HSE06 predicts that Al5Pt2Ti (space group P2/m) has a bulk modulus of 147 GPa.
SevenNet-0+D3(BJ) (machine-learned potential) predicts that Pt2TiZrSi2 (space group R3m) has a formation energy of -0.95 eV per atom.
LAK gives Ga2Co4VMg (space group P4/mmm) (remark: doubtful: it includes the strain energy of another functional's geometry) a formation energy of -0.07 eV per atom.
PBEsol gives Cu3AgCo (space group R3m) a magnetic moment of 0.31 μB per atom.
MACE-MPA-0 (machine-learned potential) gives Sc2AsSb (space group P4/mmm) a lowest optical phonon at the zone centre (negative if imaginary) of 73.97 cm⁻¹.
In the lab, NbI5 (P-1) at ambient pressure shows a volume of 37.95 Å³/atom (diffraction). PET-OMat-S+D3(BJ) (machine-learned potential) predicts that NbI5 (space group P-1) (at 4 GPa) has a volume of 31.4 Å³ per atom.
SOGGA predicts that Al2NAs (space group R-3m) has a volume of 15.1 Å³ per atom.
r2SCAN predicts that Au6CdPb (space group Pmm2) (remark: without LO-TO splitting) has a highest zone-center phonon of 142 cm⁻¹.
LDA predicts that WCo5Pd2 (space group Fmmm) has a density of states within about 0.2 eV of the Fermi level of 1.301 states/eV per atom, a spin polarisation near the Fermi level of -47.12 % and a largest spin moment on one atom of 1.002 μB.
As measured, Cd2GeO4 (olivine, Pnma) has a density of 6.4 g/cm³ (direct density measurement). PBEsol predicts that Cd2GeO4 (space group I-42d) has a density of 5.972 g/cm³, a mean distance to the nearest neighbour of 1.897 Å, a lattice constant a of 7.646 Å, a lattice constant c of 6.875 Å and a mean distance from the Cd site to its 4 nearest neighbours of 2.207 Å.
PBEsol predicts that Hg6MgS7 (space group R3m) has a formation energy of -0.35 eV per atom.
LDA predicts that BiSrCs (space group P4/nmm) (at 3 GPa) has a calculated band gap of 0.90 eV.
LDA gives Hg2Mg2CsAs3 (space group Pmmm) (remark: doubtful: it includes the strain energy of another functional's geometry) a formation energy of -0.46 eV per atom.
PBEsol predicts that BeP2 (space group P2_1/c) (remark: doubtful) has an electron effective mass of 0.45 electron masses.
MACE-MPA-0 (machine-learned potential) predicts that Ga3Nb2Ti (space group Cmmm) (on the lattice of TiV2Ga3) has a shear modulus (Hill average) of 84.91 GPa, a Young's modulus (Hill average) of 227.9 GPa, a Poisson's ratio (Hill average) of 0.342, a longitudinal speed of sound in a polycrystal of 6.496 km/s, a transverse speed of sound in a polycrystal of 3.182 km/s and an elastic Debye temperature of 435.2 K.
r²SCAN0 gives Be4CdS2Se3 (space group Imm2) a calculated smallest direct gap of 4.155 eV.
PBEsol predicts that Al5InSb6 (space group Pm) (-1% biaxial strain in the (001) plane) has a volume of 29.7 Å³ per atom.
r2SCAN gives Al2Mo4CN (space group P-31m) (on the lattice of Ta4Al2CN) a density of states within about 0.4 eV of the Fermi level of 0.733 states/eV per atom.
Experimentally, C8H4N2 (P21/c) at ambient pressure has a volume of 11.77 Å³/atom (293 K, diffraction). PET-OMat-S+D3(BJ) (machine-learned potential) predicts that C8H4N2 (space group P2_1/c) (at 0.5 GPa) has a volume of 10.6 Å³ per atom.
GAM gives PbCs3Sb3 (space group Cm) (remark: doubtful: it includes the strain energy of another functional's geometry) a formation energy of -0.26 eV per atom.
DD-RSH-CAM gives Ba2KO6I (space group Fm-3m) a calculated smallest direct gap of 6.700 eV.
MACE-MPA-0 (machine-learned potential) predicts that Hg7CdS6Se2 (space group P3m1) has a lowest optical phonon at the zone centre (negative if imaginary) of 13.63 cm⁻¹.
PBEsol predicts that Cu7Au (space group Fm-3m) has a lowest optical phonon at the zone centre (negative if imaginary) of 87.48 cm⁻¹.
HSE06+D3 predicts that C6HI2N3O6 (space group C2) (remark: doubtful) has a hole mass (harmonic mean over directions) of 4.803 m_e.